First-principles data

monoclinic Sr2SnI6 (C2/m, No. 12), +3% biaxial strain in (001), no Poisson relaxation
functional: HSE06+D3(BJ)
remark: without LO-TO splitting
highest optical phonon frequency at Γ: 143 1/cm

monoclinic Sr2MgAlIn2 (Cm, No. 8)
functional: r²SCAN
mean interatomic distance between indium and its 10 nearest neighbouring atoms: 3.335 Å
mean interatomic distance between aluminum and its 10 nearest neighbouring atoms: 3.299 Å

PdAuCu2 (R3m)
functional: BLYP
ΔHf: -0.01 eV per atom

KAg2AlF6 (Fm-3m)
functional: GGA-PBEsol
conduction-band effective mass: 0.49 m_e

monoclinic VTa2Nb2 (C2/m, No. 12)
functional: optB88-vdW
remark: doubtful: it includes the strain energy of another functional's geometry
ΔHf: 0.05 eV per atom

rhombohedral SnB2TiO6 (R-3, No. 148)
functional: rev-vdW-DF2
computed VBM–CBM gap: 1.93 eV

orthorhombic ScInN2 (Pmmn, No. 59), -2% uniaxial strain parallel to [001]
functional: r²SCAN
remark: without LO-TO splitting
highest optical phonon frequency at Γ: 602 1/cm

tetragonal elemental antimony (I4/mmm, No. 139)
functional: DFT-LDA
average volume per atom: 27.0 Å^3/atom
measured: Sb (R-3m): volume 30.21 Å³/atom (299 K, diffraction)

rhombohedral Ru5Al2 (R-3m, No. 166)
functional: SevenNet-0 (machine-learned potential)
average volume per atom: 13.8 Å^3/atom

Cs3KPt2H4 (P-4m2), on the lattice of KRb3Pt2H4
functional: DFT-LDA
computed direct gap Eg,dir: 1.694 eV

Zr2AgIn (P4/mmm)
functional: r²SCAN
phonon-induced electrical resistivity parallel to the basal plane at room temperature: 27.37 uOhm cm
c-axis ρe-ph at room temperature: 45.13 uOhm cm
electron-phonon coupling constant λ: 0.526
mean free path le of conduction electrons at room temperature: 5.503 nm

TaTi2MoP4 (Pmm2)
functional: GGA-PBEsol
magnetization M: 0.07 μB/atom

tetragonal La3Hg2 (I4/mmm, No. 139)
functional: HSE
average volume per atom: 31.6 Å^3/atom

hexagonal dititanium nitride (P63/mmc, No. 194)
functional: GGA-PBEsol
remark: without LO-TO splitting
highest optical phonon frequency at Γ: 489 1/cm

chalcopyrite silver indium ditelluride
functional: evGW@r²SCAN
computed VBM–CBM gap: 0.89 eV
measured: band gap 0.95 eV (300 K, thermal gap)

monoclinic Ca2PdPtH8 (C2/m, No. 12)
functional: r²SCAN+SOC
average volume per atom: 10.8 Å^3/atom

AlAsGeSe (P3m1)
functional: HSE06+D3
ρ_calc: 4.214 g cm⁻³
mean nearest-neighbour distance: 2.442 Å
lattice parameter a: 3.763 Å
c-axis length: 8.146 Å
average of the 4 shortest interatomic distances from the Ge site: 2.450 Å

Sc2AlGaN4 (C2/m), +1.2% biaxial strain in the (001) plane
functional: GGA-PBEsol
strain-induced change in total energy: 3.316 meV atom⁻¹
half-trace of the in-plane stress tensor (compression negative): 4.281 GPa

orthorhombic Li2PbGeSe2S2 (Fmm2, No. 42)
functional: PET-OMat-S (machine-learned potential)
ΔHf: -0.78 eV per atom

cubic ZrNbMoCu (F-43m, No. 216)
functional: r²SCAN
ρ_calc: 8.428 g cm⁻³
mean nearest-neighbour distance: 2.801 Å
lattice parameter a: 6.470 Å
average of the 8 shortest interatomic distances from the Cu site: 2.801 Å

tetragonal Al4AsO3 (I4/mmm, No. 139)
functional: HSE
average volume per atom: 13.4 Å^3/atom

rhombohedral AsAt3 (R-3, No. 148), at 1.5 GPa
functional: HSE06+D3
lowest optical phonon frequency at Γ (imaginary shown as negative): 34.67 1/cm

SrN6 (Fddd), at 2.5 GPa
functional: HSE
remark: without LO-TO splitting
highest optical phonon frequency at Γ: 2243 1/cm

Si3N2O3 (Cmcm)
functional: HSE
remark: doubtful: it relaxed to a cell whose proportions differ from the given one's by over 8%
ΔHf: -1.83 eV per atom